First-principles data

compound & symmetry & case & functional & remark & result & lab value \\
\hline
Ba3ZrSn2O9 & P-3m1 & - & MACE-MPA-0 (machine-learned potential) & - & ΔH_f -2.69 eV/atom & - \\
3R-WS2 & - & - & GFN1-xTB (tight binding) & doubtful: it relaxed to a cell whose proportions differ from the given one's by over 8% & atomic volume 16.9 Å3/atom & volume = 17.74 Å³/atom (diffraction) \\
SnPtS4 & - & two-dimensional structure, uniaxially strained by +3% along a shortest lattice vector, transverse dimensions unchanged & BLYP & - & VBM depth below vacuum 6.13 eV & - \\
YGaAlN3 & C2/m & - & DFT (PBE) & - & calculated minimum direct band gap 2.205 eV & - \\
InGaAl2N4 & I-4 & pressure: 10 GPa & DFT (PBEsol) & without LO-TO splitting & ω_max(Γ) 759 cm⁻¹ & - \\
ordered Sn0.25Si0.75O2 & C2/m & pressure: 9 GPa & PET-OMAD-S (machine-learned potential) & - & atomic volume 8.6 Å3/atom & - \\
BaLa2CoO5 & P4/mbm & - & PBE+U & - & atomic volume 15.7 Å3/atom & - \\
ordered NiSi0.75Ge0.25 & Pm & [100] axis strained uniaxially by +3% & GFN1-xTB (tight binding) & doubtful: it relaxed to a cell whose proportions differ from the given one's by over 8% & atomic volume 13.8 Å3/atom & - \\
BaPbHfZrO6 & Pmmm & - & SevenNet-l3i5 (machine-learned potential) & - & atomic volume 14.9 Å3/atom & - \\
2H delafossite CuAlO2 & - & - & SevenNet-0 (machine-learned potential) & - & relative energy vs. the P3m1 polymorph -445.8 meV atom⁻¹ & - \\
ordered Zr0.25Ti0.75O2 & C222 & - & DFT (PBE) & - & atomic volume 12.4 Å3/atom & - \\
α-Mg3Sb2 & - & - & DFT (PBE) & - & C33 77.82 GPa; C44 14.19 GPa; polycrystalline Poisson's ratio ν (Hill average) 0.327; speed of sound (longitudinal, polycrystalline) 4.049 km s⁻¹; polycrystalline transverse sound velocity 2.054 km s⁻¹; Debye temperature Θ_D from the average sound velocity 228.6 K & longitudinal speed of sound = 3.79 km/s, transverse speed of sound = 1.984 km/s (polycrystal, resonant ultrasound spectroscopy), Debye temperature = 241 K (single crystal, calorimetric, T^3 term of low-temperature heat capacity) \\
Sn2FeH6 & Fm-3m & - & MACE-MPA-0 (machine-learned potential) & without LO-TO splitting & ω_max(Γ) 1537 cm⁻¹ & - \\
HfGeO4 & Cmmm & - & DFT (PBEsol) & - & polycrystalline transverse sound velocity 3.808 km s⁻¹; Debye temperature Θ_D from the average sound velocity 569.6 K & - \\
HfCrFe2 & P4/mmm & - & DFT (PBE) & - & atomic volume 13.3 Å3/atom & - \\
3R-GaSe & - & +0.75% (0001) biaxial strain & PBEsol0 & - & calculated E_gap 1.83 eV & unstrained GaSe (R3m): band gap = 2.1 eV (Photoluminescence) \\
ilmenite-type MnSnO3 & R-3 & +1.5% (0001) biaxial strain & rigid-ion Morse (force field) & - & atomic volume 12.4 Å3/atom & unstrained MnSnO3 (R-3): volume = 12.02 Å³/atom (diffraction) \\
Ti3S2Se2Te2 & C2/m & - & rev-vdW-DF2 & - & mean bond length between the Ti site and its 6 nearest neighbours 2.583 Å & - \\
wurtzite GaSb & P63mc & +2% biaxial strain in the (10-10) plane & DFT-LDA & - & elastic strain energy 7.805 meV atom⁻¹; mean in-plane normal stress in the tension-positive convention 2.208 GPa & - \\
ordered W0.5Mo0.5N & Pmma & [010] axis strained uniaxially by +3% & r2SCAN+rVV10 & - & density of states N(E) averaged over approximately E_F ± 0.2 eV 0.396 states/eV per atom & - \\
Fe3Co10Pt & P3m1 & +2% (0001) biaxial strain & r2SCAN meta-GGA & - & density of states N(E) averaged over approximately E_F ± 0.4 eV 0.915 states/eV per atom; spin polarisation near the Fermi level -71.11 %; maximum local spin moment 2.915 Bohr magnetons & - \\
ordered Ga1.5In0.5O3 & R3 & - & GFN1-xTB (tight binding) & - & C44 9.03 GPa; polycrystalline Poisson's ratio ν (Hill average) 0.417; speed of sound (longitudinal, polycrystalline) 4.894 km s⁻¹; polycrystalline transverse sound velocity 1.844 km s⁻¹; Debye temperature Θ_D from the average sound velocity 279.5 K & - \\
L10 AuCu & P4/mmm & - & DFT (PBE) & - & lattice constant a 2.832 Å; unit-cell parameter c 3.742 Å; density ρ 14.42 g/cm^3; average nearest-neighbor distance ⟨d_NN⟩ 2.740 Å & a = 2.8, c = 3.67 Å (X-ray diffraction); AuCu (tetra-auricupride, P4/mmm): density = 15.03 g/cm³ \\
Li5NiOF5 & P4/mmm & - & PBE+U & - & net magnetic moment μ 0.00 μB/atom & - \\
NiGe2 & Cmce & +2% (001) biaxial strain & vdW-DF-cx & - & density of states N(E) averaged over approximately E_F ± 0.4 eV 0.389 states/eV per atom; mean in-plane normal stress in the tension-positive convention 4.304 GPa & - \\
ordered LuIn1.5Al1.5 & Pmm2 & - & PET-OMAD-S (machine-learned potential) & - & polycrystalline shear modulus in the Voigt-Reuss-Hill approximation 33.24 GPa; aggregate Young's modulus Y (VRH) 85.95 GPa & - \\
WReS3Se & - & two-dimensional structure & r2SCAN meta-GGA & - & density of states N(E) averaged over approximately E_F ± 0.2 eV 0.421 states/eV per atom & - \\
Ti7C2N5 & C2/m & C2/m ordering, 52% unlike pairs & SevenNet-0 (machine-learned potential) & - & ΔH_f -1.58 eV/atom & - \\
Zn7S2Se5 & R3m & [0001] axis strained uniaxially by +2.25% & r2SCAN meta-GGA & - & calculated E_gap 1.62 eV & - \\
PdPtNi6 & P4/mmm & - & DFT (PBEsol) & - & ΔH_f -0.02 eV/atom & - \\
ordered Sn0.25Ge0.375Si0.375 & R3m & - & DFT (PBEsol) & - & ΔH_f 0.10 eV/atom & - \\
MnBi2Te4 & R-3m & - & PBE+D3(BJ) & not the ground state & lattice constant a 4.280 Å; unit-cell parameter c 40.42 Å; density ρ 7.639 g/cm^3; average nearest-neighbor distance ⟨d_NN⟩ 2.973 Å; shortest Mn–neighbor distance in the first coordination shell 2.887 Å; largest Mn–ligand distance in the first coordination shell 2.887 Å & a = 4.331, c = 40.915 Å (powder X-ray diffraction refinement) \\